First-principles data

[DFT-r2SCAN] tetragonal Mg₁₂Ni₂Pb₃ (I4/mmm): E_f = -0.09 eV/atom
[DFT-PBE] Heusler Co₂TiSn (Fm-3m): atomic volume = 14.1 Å³ per atom; vs lab value: volume 14.02 Å³/atom (diffraction)
[r²SCAN+U] Ra3FeIrO7 (I4mm): density ρ = 9.20 g/cm^3, DOS at the Fermi level = 0.182 per eV per atom
[r²SCAN+rVV10] tetragonal Rb₂MgTe₄ (I-42d): atomic volume = 42.3 Å³ per atom